crystal; symmetry; case; functional; remark; result; measured
ErGa2; P6/mmm, no. 191; biaxial ε∥ = +1%, (10-10) plane; GGA-PBEsol; -; net magnetization 0.83 Bohr magnetons per atom; -
tetragonal lead titanium oxide; P4mm, no. 99; -; GGA-PBE; -; "Hill shear modulus 38.33 GPa; Hill Young's modulus EH 95.86 GPa; c11 174.8 GPa; c12 80.79 GPa; c13 47.23 GPa"; Young's modulus = 81 GPa (298 K), C11 = 235 GPa (perovskite, 300 K, Brillouin scattering), C12 = 101 GPa (single crystal, Brillouin scattering), C13 = 77 GPa (single crystal, Brillouin scattering)
Mo2N (dimolybdenum nitride); I41/amd, no. 141; biaxial ε∥ = +2%, (001) plane; r²SCAN; -; relative change in the (001) interplanar spacing -1.971 %; -
Fe9Ni3C5; P-62m, no. 189; -; GGA-PBE; -; formation energy from the elements 0.18 eV/atom; -
CaZrPd4P4; C2/m, no. 12; biaxial ε∥ = -0.5%, (100) plane; r²SCAN; -; calculated band gap Eg 0.00 eV; -
HfZr3O8; Amm2, no. 38; biaxial ε∥ = +0.75%, (001) plane; PET-OMAD-S+D3(BJ) (machine-learned potential); -; "elastic strain energy 2.116 meV/atom; avg. in-plane stress (+ = tension) 4.133 GPa"; -
SrAl2HfO6; Imm2, no. 44; -; GGA-PBEsol; doubtful: it includes the strain energy of another functional's geometry; formation energy from the elements -3.11 eV/atom; -
inverse spinel dizinc stannate; Imma, no. 74; -; GGA-PBE; doubtful; directional harmonic mean hole mass ⟨1/mh*⟩⁻¹ 1.752 m_e; -
CaAg; Cmcm, no. 63; -; r²SCAN; -; "unit cell dimension a 4.115 Å; b lattice parameter 11.32 Å; unit-cell parameter c 4.617 Å; mass density 4.569 g cm⁻³; nearest-neighbor distance averaged over all atoms 3.016 Å; shortest Ag–neighbor distance in the first coordination shell 2.846 Å"; a = 4.052, b = 11.447, c = 4.644 Å (single crystal, single-crystal X-ray diffraction, on the paper's own axes)
Li2TaNbO6; R-3; -; GLLB-SC; -; calculated minimum direct energy gap 5.321 eV; -
Sn5S2Se3; R-3m, no. 166; ε_[100] = -1%, uniaxial; PW91; -; calculated band gap Eg 0.00 eV; -
VMo2CrN4; P-3m1, no. 164; -; MACE-MPA-0 (machine-learned potential); without LO-TO splitting; highest Γ-point phonon frequency 578 cm⁻¹; -